{"formula": "orthorhombic Al1 In1 O3", "sg": "Imma", "xc": "SevenNet-0 (machine-learned potential)", "formation energy [eV per atom]": -2.2}
{"formula": "monoclinic ZrO2", "xc": "LDA", "remark": "doubtful: it includes the strain energy of another functional's geometry", "formation energy [eV per atom]": -3.9, "measured": "formation enthalpy = -1100.6 kJ/mol, or -3.8022 eV/atom (baddeleyite, 298 K)"}
{"formula": "LuAlO3", "sg": "R3c", "xc": "MACE-MPA-0 (machine-learned potential)", "formation energy [eV per atom]": -3.5}
{"formula": "rhombohedral Cd2 Mn3 Te5", "sg": "R3m", "xc": "PBEsol", "remark": "not the ground state", "formation energy [eV per atom]": -0.1}
{"formula": "tetragonal O5 P1 Ta1", "sg": "P4/nmm", "xc": "PBE", "formation energy [eV per atom]": -2.6}
{"formula": "orthorhombic Hf2 O8 Sn1 Zr1", "sg": "Immm", "xc": "LDA", "remark": "doubtful: it includes the strain energy of another functional's geometry", "formation energy [eV per atom]": -3.3}
{"formula": "CdZnO2", "sg": "Cm", "xc": "MACE-MPA-0+D3(BJ) (machine-learned potential)", "formation energy [eV per atom]": -1.3}
{"formula": "monoclinic Hf1 O8 Sn3", "sg": "C2/m", "xc": "rSCAN", "remark": "doubtful: it includes the strain energy of another functional's geometry", "formation energy [eV per atom]": -2.4}
{"formula": "rhombohedral ordered Ta0.6Nb0.4C", "sg": "R-3m", "xc": "PBEsol", "formation energy [eV per atom]": -0.7}
{"formula": "rhombohedral Cd2 Ga3 In1 O8", "sg": "R-3m", "xc": "MACE-MPA-0+D3(BJ) (machine-learned potential)", "formation energy [eV per atom]": -1.8}
{"formula": "orthorhombic Ag2Se", "xc": "MACE-MPA-0+D3(BJ) (machine-learned potential)", "formation energy [eV per atom]": -0.1, "measured": "formation enthalpy = -38 kJ/mol (298 K)"}
{"formula": "trigonal Al1 Ga3 In2 N6", "sg": "P31m", "xc": "RPBE", "remark": "doubtful: it includes the strain energy of another functional's geometry", "formation energy [eV per atom]": -0.2}
{"formula": "hexagonal Ba1 H3 Li1 Pd1", "sg": "P63/mmc", "xc": "WC", "formation energy [eV per atom]": -0.5}
{"formula": "monoclinic ordered W0.5Mo0.5Se2", "sg": "Cc", "case": "two-dimensional (2D) nanosheet, 1 layer thick", "xc": "SevenNet-l3i5+D3(BJ) (machine-learned potential)", "formation energy [eV per atom]": -0.5}
{"formula": "trigonal ordered AlP0.5Sb0.5", "sg": "P3m1", "xc": "RPBE+D3", "remark": "doubtful: it includes the strain energy of another functional's geometry", "formation energy [eV per atom]": -0.3}
{"formula": "tetragonal O2 Rh1", "sg": "P42/mnm", "xc": "MACE-MPA-0 (machine-learned potential)", "formation energy [eV per atom]": -0.9, "measured": "formation enthalpy = -245 kJ/mol (extrapolated from measurements at 850 to 1,050 K, at 298 K, from a solid-state electrochemical cell's emf)"}